Crystal & Space group & Case & measured & Functional & Volume [Å3/atom] \\
\hline
Ta3RuVN5 & P3m1 & - & - & r²SCAN+SOC & 10.3 \\
CuAu3 & I4/mmm & - & CuAu3 (Pm-3m): volume 15.58 Å³/atom (diffraction) & TM & 15.8 \\
Au2HPS4 & P1 & +2% biaxial strain in the (001) plane & - & PBEsol & 22.4 \\
Al2GaBP4 & P3m1 & - & - & TPSS & 18.5 \\
TaNO & I41md & -4.5% biaxial strain in the (001) plane & unstrained TaNO (P21/c): volume 10.66 Å³/atom (diffraction) & PBEsol & 12.7 \\
Pb5SSe2Te2 & I4mm & - & - & PBEsol & 30.1 \\
AlZnV4N2 & P-6m2 & - & - & HSE06 & 11.4 \\
In6Sb2SeS3 & Amm2 & - & - & PET-OMAD-S (machine-learned potential) & 24.3 \\